alpha-quartz SiO₂ (P3₂21) by non-SCC DFTB (tight binding) → volume 12.3 Å³ per atom; vs experimental value: volume 12.56 Å³/atom (diffraction)